DFT results

LuCl3 in Cmcm by r2SCAN+rVV10 -> formation energy from the elements -2.6 eV/atom [lab value: LuCl3 (γ): formation enthalpy -227.9 kcal/mol, or -2.471 eV/atom (298 K)]
KCs$_3$H$_4$ in I$\bar{4}$3m by r2SCAN+rVV10 -> computed electronic band gap 2.9 eV
TiAcRbO$_4$ in P4/nmm by DFT (r2SCAN) -> cell volume per atom 15 Å³/atom
EuBeAsF in R-3m by DFT (r2SCAN) -> max. atomic moment 6.69 μ_B, magnetization 1.16 T, energetic preference for ferromagnetism over the lowest-lying alternative ordering 1 meV per magnetic atom
PrZrGe in I4/mmm, (001) surface by DFT (r2SCAN) -> surface energy per unit area 0.7 J m⁻²
InP: InP with 2 C and 2 O added, and 1 In and 1 P removed, in charge state −2, structure 098eca by our DFT code (PBEsol) -> E − E$_{start}$ -2.62 eV
lead fluorobromide in P4/nmm by r2SCAN+rVV10 -> cell volume per atom 22 Å³/atom [lab value: volume 22.10 Å³/atom (diffraction)]
Rh$_5$ZrKAs$_2$(0 0 1) slab in P4/mmm, same orientation, cut at a different position by DFT-PBE -> surface energy per unit area 0.4 J m⁻²
Pb$_2$GaPt$_5$Cs(0 0 1) slab in P4/mmm by r2SCAN+rVV10 -> electron work function 1.5 eV
sodium trichloromercurate(0 0 1) slab in Pnma by HSE06, with the vacuum from r2SCAN+rVV10 -> IP_HSE06 7.66 eV, electron affinity χ of the lowest-energy surface calculated with HSE06 3.63 eV
ZrAu5Al2 in P4/mmm, (110) surface by DFT (r2SCAN) -> electron work function 4.5 eV
C-doped GaP (10^17 cm⁻³) grown at 900 °C with an anion share of 0 by VASP (PBEsol) -> log10 p (cm^-3) 16.98, thermal ionisation energy of the acceptor 0.0392 eV, log₁₀ of the solute saturation concentration in cm⁻³ 16.14, thermodynamic supersaturation 0.203 eV
K$_3$RbS$_4$ in P$\bar{3}$m1, H interstitial by the study of a defect (r2SCAN+rVV10, against HSE06's band edges) -> defect formation energy at mid-gap under the most favorable growth conditions 0.63 eV
Au$_2$Th$_3$Ba in P4/mmm by DFT (r2SCAN) -> formation energy from the elements -0.5 eV/atom
Ni$_{12}$RaB$_6$(1 1 0) slab in Cmcm, different cut, spin-unpolarized by DFT (r2SCAN) -> surface energy per unit area 1.8 J m⁻²
NiY in Pm$\bar{3}$m by DFT (r2SCAN) -> cell volume per atom 19 Å³/atom [lab value: NiY (Pnma): volume 20.34 Å³/atom (diffraction)]